DFT results

GLLB-SC gives zincblende SiGe ((001) biaxial strain, ε = +1.5%) (remark: doubtful: the result may have an error that comes from the set-up or the analysis) an electron band mass of 0.29 m0. PW91 predicts that Pb2SSe (C2/m, monoclinic) has a formation enthalpy of -0.7 eV/atom. WC gives alpha-Si3N4 ((11-20) biaxial strain, ε = +1.5%) a theoretical Eg (direct) of 4.603 eV. As measured, unstrained Si3N4 (P31c) has an optical gap of 5.6 eV (powder, diffuse reflectance edge). mBJ predicts that Pb2ZrTiO6 (R3m) (+0.5% biaxial strain in the (0001) plane) has an electron band mass of 1.95 m0. DFT-PBEsol gives CoPd (P-6m2, hexagonal) (+1.5% [0001] uniaxial strain) (remark: without LO-TO splitting) a maximum zone-center phonon frequency (no LO-TO splitting) of 250 1/cm. PET-OMat-S+D3(BJ) (machine-learned potential) predicts that Hg4S2SeTe (P3m1, trigonal) (ordering with P3m1 symmetry, 40% of pairs unlike) has a volume per atom of 29 A^3/atom. DFT-PBEsol predicts that NbCo2Al (P4/mmm) (remark: doubtful) has a G_Hill of 60.50 GPa, a VRH-averaged elastic modulus E of 163.6 GPa, an elastic modulus C33 of 186.3 GPa, a Poisson's ratio νH in the Hill approximation of 0.352, a longitudinal sound velocity vl (polycrystalline) of 5.866 km/s and a polycrystalline shear wave velocity of 2.800 km/s. MACE-MPA-0 (machine-learned potential) gives PtNi7Ge7Si (Cm, monoclinic) a volume per atom of 14 A^3/atom. HSE06@PBE predicts that Pd3Nb2Se8 (Pbam) (+1% biaxial strain in the (001) plane) has a theoretical energy gap of 1.1 eV. DFT-PBE predicts that GaP (P63mc) (on the lattice of InP) (remark: doubtful) has a G_Hill of 31.79 GPa, a VRH-averaged elastic modulus E of 61.18 GPa, an elastic modulus C11 of 63.24 GPa, an elastic modulus C12 of -0.93 GPa, an elastic modulus C13 of -5.47 GPa and an elastic modulus C33 of 67.94 GPa. In the lab, unstrained GaP (F-43m) shows a shear modulus of 56.5 GPa and a Young's modulus of 139 GPa (polycrystal, 298 K). PET-OMat-S (machine-learned potential) predicts that TaNbWC3 (Imm2, orthorhombic) has a lowest ω_opt(Γ) (< 0 if imaginary) of 70.23 1/cm. DFT (LDA) gives SnSi7 (P-43m, cubic) (in the Si7Ge lattice) a longitudinal sound velocity vl (polycrystalline) of 7.555 km/s, a polycrystalline shear wave velocity of 4.199 km/s and a θD^el of 514.6 K. DFT-PBEsol predicts that PdCd3 (Pm-3m, cubic) (-3% [001] uniaxial strain) has a lowest ω_opt(Γ) (< 0 if imaginary) of 85.31 1/cm. DFT (LDA) predicts that MgGeO2 (P3m1) has a formation enthalpy of -2.0 eV/atom. DFT-PBE predicts that orthorhombic ZnSiN2 (Pna21, orthorhombic) (+1.5% [010] uniaxial strain) has a volume per atom of 11 A^3/atom. DFT-PBE predicts that TaSbO5 (I4mm, tetragonal) has a theoretical Eg (direct) of 2.116 eV. DFT-PBEsol predicts that CeGa3B3 (R3m, rhombohedral) has a volume per atom of 17 A^3/atom. DFT-PBEsol predicts that Fe13Mn3 (P4/mmm) (-1.5% biaxial strain in the (001) plane) has a net magnetization of 1.9 μB per atom. vdW-DF gives hcp Zn ((11-20) biaxial strain, ε = +2.25%) a density of states within about 0.2 eV of the Fermi energy of 0.231 states/eV per atom, an average electron speed at the Fermi level of 12.88 10⁵ m/s and a mean in-plane normal stress in the tension-positive convention of 3.963 GPa. DFT-PBEsol predicts that In2GaAlN4 (P21, monoclinic) (strained +4.5% in shear between [100] and [010]) has a theoretical Eg (direct) of 0.762 eV. DFT-r2SCAN predicts that L12 Pt3Fe (Pm-3m) (remark: not the ground state) has a density of states within about 0.2 eV of the Fermi energy of 0.763 states/eV per atom, an average electron speed at the Fermi level of 4.085 10⁵ m/s, a near-EF spin polarization of -22.09 % and a highest spin moment of any atom of 3.525 Bohr magnetons. As measured, it has an ordered moment of 3.3 μB (for Fe). DFT-HSE06 gives BaSr2Ti3O9 (P-3m1, trigonal) ((11-20) biaxial strain, ε = +1%) a theoretical Eg (direct) of 3.462 eV. DFT-r2SCAN predicts that LiNi2F6 (P42nm, tetragonal) has a highest spin moment of any atom of 2.080 Bohr magnetons. DFT-PBEsol gives AlBN2 (P3m1, trigonal) (pressure: 4 GPa) a lattice constant a of 2.835 angstrom, a unit cell dimension c of 4.651 angstrom, a theoretical density of 3.376 g/cm³, a ⟨dNN⟩ of 1.634 angstrom, a minimum first-shell distance around N of 1.513 angstrom and a longest N–X distance (X = first-shell neighbor) of 1.882 angstrom.